First-principles data

| crystal | space group | observed | method | V/N [A^3/atom] |
|---|---|---|---|---|
| TiFeO3 | R3m | TiFeO3 (R-3): volume = 10.53 Å³/atom (diffraction) | PET-OMat-S (machine-learned potential) | 15.3 |
| Pd3Pt3Si2 | Pmmm | - | MACE-MPA-0 (machine-learned potential) | 14.6 |